{"compound": "KBiSe2", "space_group": "P4/mbm", "system": "lattice parameters set to KAuSe2 values", "method": "SevenNet-0 (machine-learned potential)", "elastic constant C11 [GPa]": 45.17, "elastic constant C12 [GPa]": 14.40, "elastic constant C13 [GPa]": 13.58, "elastic constant C33 [GPa]": 64.53, "elastic constant C44 [GPa]": -4.06}
{"compound": "C26H18N4Ni", "space_group": "Cmc21", "system": "at 4.5 GPa", "method": "DD-RSH-CAM", "computed E_gap [eV]": 2.5}
{"compound": "Ti2ReGa2", "space_group": "P4/mbm", "method": "DFT (r2SCAN)", "E_form [eV per atom]": -0.5}
{"compound": "MnZn3Te4", "space_group": "R3m", "system": "spiral magnetic structure, 120° turn angle", "method": "hybrid DFT (HSE06)", "remark": "doubtful: the k-mesh, or the interpolation on it, may be too coarse", "E − E(FM start) [meV per Mn atom]": -7.199}
{"compound": "Ba2Ag4InSn3", "space_group": "P-4m2", "method": "PET-OMAD-S (machine-learned potential)", "E_form [eV per atom]": -0.4}
{"compound": "Mn5Te4", "space_group": "I4/m", "system": "ferromagnetic configuration", "method": "DFT (r2SCAN)", "E_form [eV per atom]": -0.4}
{"compound": "Gd2S3-type Y2O3", "space_group": "Pnma", "system": "at 5 GPa", "method": "hybrid DFT (HSE06)", "lattice parameter a [Å]": 5.903, "unit-cell parameter b [Å]": 3.281, "c-axis length [Å]": 12.73, "density [g/cc]": 6.083, "nearest-neighbor distance averaged over all atoms [Å]": 2.244, "shortest O–X distance (X in the first shell) [Å]": 2.207, "measured": "Y2O3 (Ia-3) at ambient pressure: density = 5.031 g/cm³ (theoretical density of full-dense solid)"}
{"compound": "bismuth oxyfluoride", "space_group": "R-3m", "system": "strained +4.5% in shear between [1-100] and [0001]", "method": "r²SCAN+D3(BJ)", "strain energy per atom [meV per atom]": 3.346, "shear stress [GPa]": 1.570}
{"compound": "titanium diselenide", "space_group": "R-3m", "system": "pressure: 8 GPa", "method": "rev-vdW-DF2", "N(E) within ~0.2 eV of EF [states/eV per atom]": 0.357, "mean carrier speed at the Fermi energy [10⁵ m/s]": 5.050}
{"compound": "carbon dioxide", "space_group": "P42/mnm", "system": "initial structure: P41212", "method": "r²SCAN+rVV10", "GH [GPa]": 5.44, "polycrystalline Young's modulus (Hill) [GPa]": 13.99, "structural energy difference relative to the Pbcn form [meV per atom]": -4.79, "Poisson's ratio (Voigt–Reuss–Hill average)": 0.287, "measured": "CO2 (Pa-3): Poisson's ratio = 0.26 (80 K); CO2 (solid, Pa-3): Young's modulus = 13.12 GPa (80 K)"}
{"compound": "C14H12Cl6Si2", "space_group": "P-1", "system": "at 1 GPa", "method": "rVV10", "remark": "doubtful: the cell isn't fully relaxed", "atomic volume [Å3/atom]": 12, "measured": "C14H12Cl6Si2 (P-1) at ambient pressure: volume = 13.78 Å³/atom (293 K, diffraction)"}
{"compound": "TiSSe", "system": "two-dimensional (2D) nanosheet, +4% in-plane uniaxial strain perpendicular to the shortest lattice vector", "method": "DFT (PBEsol)", "nearest-neighbor distance averaged over all atoms [Å]": 2.445, "out-of-plane distance between the outermost atoms [Å]": 2.926, "shortest S–X distance (X in the first shell) [Å]": 2.393, "d_max from S to its first coordination shell [Å]": 2.410, "in-plane strain perpendicular to the loading direction [%]": -0.855}
{"compound": "Rb2FeF5", "space_group": "P4/mmm", "system": "uniaxial strain ε = -3% along [001]", "method": "PET-OMat-S (machine-learned potential)", "atomic volume [Å3/atom]": 20, "measured": "unstrained Rb2FeF5 (Pnma): volume = 16.48 Å³/atom (diffraction)"}
{"compound": "GaB4AsSb4", "space_group": "Cm", "method": "hybrid DFT (HSE06)", "computed lowest direct band-gap energy E_dir [eV]": 0.748}
{"compound": "LuIrAl", "space_group": "P-62m", "system": "under biaxial strain of -1.2% in the (0001) plane", "method": "DFT (r2SCAN)", "softest optical mode frequency at q = 0 (negative if unstable) [cm^-1]": 76.56}
{"compound": "C6Cl2N4S2", "space_group": "P21/c", "system": "pressure: 6 GPa", "method": "rVV10", "direction-averaged hole mass mh (harmonic mean) [m_0]": 2.409}
{"compound": "FeIn2SnO6", "space_group": "R3", "method": "SevenNet-l3i5 (machine-learned potential)", "remark": "without LO-TO splitting", "highest Γ-point phonon frequency [cm^-1]": 570}
{"compound": "Ga4NPSb2", "space_group": "R3m", "method": "DFT (PBEsol)", "E_form [eV per atom]": 0.0}
{"compound": "CrBiO3", "space_group": "Pm-3m", "method": "DFT (r2SCAN)", "remark": "not the ground state", "E_form [eV per atom]": -1.7}
{"compound": "Zr3Rh4Ni", "space_group": "P4/mmm", "method": "PET-OMat-S (machine-learned potential)", "softest optical mode frequency at q = 0 (negative if unstable) [cm^-1]": 60.87}
{"compound": "lonsdaleite silicon", "system": "strained +2.25% in shear between [11-20] and [0001]", "method": "DFT (r2SCAN)", "direction-averaged hole mass mh (harmonic mean) [m_0]": 0.269, "strain energy per atom [meV per atom]": 1.706, "shear stress [GPa]": 1.205, "measured": "unstrained Si (phase not stated): hole mass = 0.16 m_e (smallest effective mass)"}
{"compound": "Li2NiBr5", "space_group": "Cm", "system": "-1.6% biaxial strain in the (010) plane", "method": "DFT (PBEsol)", "lattice parameter a [Å]": 9.833, "unit-cell parameter b [Å]": 8.949, "c-axis length [Å]": 5.174, "density [g/cc]": 4.049, "nearest-neighbor distance averaged over all atoms [Å]": 2.437, "shortest Li–X distance (X in the first shell) [Å]": 2.585}
{"compound": "Ti2WCu6", "space_group": "P6/mmm", "system": "pressure: 4.5 GPa", "method": "PBEsol+DMFT", "largest long-lived d-shell local moment in the paramagnetic state [Bohr magnetons]": 0.113, "maximum instantaneous local moment of a d shell [Bohr magnetons]": 1.658, "quasiparticle mass renormalisation": 1.116}
{"compound": "NiAs-type IrSn", "space_group": "P63/mmc", "system": "+1.5% biaxial strain in the (11-20) plane, other dimensions held", "method": "PET-OMAD-S (machine-learned potential)", "strain energy per atom [meV per atom]": 9.648, "average of the two in-plane principal stresses (tension taken as positive) [GPa]": 5.190}